DFT results

Compound	Symmetry	Case	Theory	Result	experimental value
Sc2InN3	#59	-	r²SCAN+SOC	calculated lowest direct bandgap 1.414 eV	-
ordered ZnS0.5Te0.5	#160	(11-20) slab, 8.1 Å film	HSE06@PBE	calculated lowest direct bandgap 2.700 eV	-
GeSi5	#11	(010) slab, 5.8 Å film, hydrogen-capped	HSE06	calculated lowest direct bandgap 2.131 eV; surface formation energy with respect to the bulk and H2 molecules 0.129 J/m2	-
Pb2O3	#14	(001) slab, 14.4 Å film	PBEsol	calculated lowest direct bandgap 1.029 eV	-
SrO2	-	film, in (100) orientation,, about 10 Å thick, with Se for the outermost O	HSE06	calculated lowest direct bandgap 2.655 eV	-
MgCuP	#129	-	HSE06	calculated lowest direct bandgap 1.165 eV	-
FrTlCl3	-	film, in (110) orientation,, about 8 Å thick, with I for the outermost Cl	mBEEF	calculated lowest direct bandgap 0.829 eV	-
NaBa2O6I	#225	(110) slab, 11.7 Å film	HSE06	calculated lowest direct bandgap 4.084 eV	-
ordered HfS0.5Se1.5	#31	isolated sheet, 1 layer	HISS	calculated lowest direct bandgap 1.771 eV; directionally averaged hole effective mass (harmonic mean) 0.211 m_0	bulk HfS0.5Se1.5 (alloy, P-3m1): band gap = 1.35 eV (300 K, optical absorption edge)
RbTlS	#12	(110) slab, 16.8 Å film	PBEsol	calculated lowest direct bandgap 1.455 eV	-
SnSi2Ge3	#12	(110) slab, 7.9 Å film, hydrogen-capped	PBEsol	calculated lowest direct bandgap 1.046 eV	-
Ag2HgGeSSe3	#8	(010) slab, 8.3 Å film	WC	calculated lowest direct bandgap 1.305 eV	-
K2MgGeSe4	-	film, in (100) orientation,, about 12 Å thick (on the ordered crystal's own axes), with Te for the outermost Se	HSEsol	calculated lowest direct bandgap 2.504 eV	-
MgLu2TiO6	#14	(010) slab, 8.3 Å film	HSE03	calculated lowest direct bandgap 4.393 eV	-
In2F3	#12	(110) slab, 8.2 Å film	r2SCAN	calculated lowest direct bandgap 2.394 eV	-
BSe	#42	isolated sheet, 4 layers	LDA	calculated lowest direct bandgap 2.706 eV	-
Pb5CdS6	#164	-	LDA	calculated lowest direct bandgap 0.410 eV	-
YHOSe	#11	(010) slab, 9.9 Å film	HSE06	calculated lowest direct bandgap 3.605 eV	-
ordered BaSe0.5Te0.5	#123	-	HSE06	calculated lowest direct bandgap 2.491 eV	-
ordered Cd0.4Zn0.6Se	#119	(100) slab, 8.2 Å film	GAM	calculated lowest direct bandgap 1.606 eV	-
Ca2AgAuAs2	#187	(11-20) slab, 8.8 Å film	HSE12s	calculated lowest direct bandgap 1.064 eV	-
Pb2SnSeTe2	#156	-	HISS+SOC	calculated lowest direct bandgap 0.217 eV	-
LiBaInCl6	#149	(11-20) slab, 13.1 Å film	r²SCAN+SOC	calculated lowest direct bandgap 3.616 eV	-
RbK3Na2As2	#156	(11-20) slab, 10.6 Å film	r²SCAN+rVV10	calculated lowest direct bandgap 0.464 eV	-
SrAuP	#187	(11-20) slab, 8.5 Å film	HSE06	calculated lowest direct bandgap 0.726 eV	-
In4NP3	-	film, in (11-20) orientation,, about 10 Å thick, with As for the outermost P	HISS	calculated lowest direct bandgap 1.553 eV	-
TeAsI	#11	isolated sheet, 1 layer	evGW0@r²SCAN	calculated lowest direct bandgap 2.265 eV	-
HgZn2S2Te	Imm2	(100) surface, 4.0 Å film	HISS+SOC	calculated lowest direct bandgap 3.269 eV	-
KIn2ClBr2	#139	(110) slab, 6.4 Å film	HSE06	calculated lowest direct bandgap 3.379 eV	-
BeZnS2	#8	(010) slab, 5.4 Å film	HISS	calculated lowest direct bandgap 3.987 eV	-
CsLi2Sb	#59	(100) slab, 9.5 Å film	HSE06	calculated lowest direct bandgap 1.819 eV	-
SrCuAs	-	film, in (11-20) orientation,, about 8 Å thick (on the ordered crystal's own axes)	TM	calculated lowest direct bandgap 0.277 eV	-